NbCo2Ga (Fm-3m): theory against experiment

Lattice constant a
- calculated, r2SCAN: 5.924 Å
- calculated, PBEsol: 5.878 Å
- lab: 5.954 Å (Cu2MnAl type)
- lab: 5.95 Å (L2_1)

Net moment
- calculated, WC: 0.499 μB/atom
- calculated, r2SCAN: 0.5 μB/atom
- calculated, PBEsol: 0.498 μB/atom
- calculated, r2SCAN+SOC: 0.5 μB/atom
- calculated, SCAN: 0.5 μB/atom
- calculated, LDA: 0.413 μB/atom
- calculated, BLYP: 0.465 μB/atom
- calculated, HSE06: 0.526 μB/atom
- calculated, MS1: 0.5 μB/atom
- calculated, BEEF-vdW: 0.5 μB/atom
- calculated, PBE: 0.5 μB/atom
- calculated, r2SCAN+rVV10: 0.5 μB/atom
- lab: 0.347 μB (saturation moment per atom, at 4.2 or 5 K)
- lab: 0.4475 μB (saturation moment per atom, 10 K, magnetization)

Volume
- calculated, MACE-MPA-0 (machine-learned potential): 13.07 Å³/atom
- calculated, CHGNet 0.3.0 (machine-learned potential): 13.19 Å³/atom
- calculated, PBEsol: 12.7 Å³/atom
- calculated, r2SCAN+rVV10: 12.88 Å³/atom
- calculated, PBE: 13.23 Å³/atom
- calculated, r2SCAN: 12.99 Å³/atom
- calculated, WC: 12.85 Å³/atom
- calculated, SCAN: 12.94 Å³/atom
- calculated, MS1: 12.96 Å³/atom
- lab: 13.17 Å³/atom (diffraction)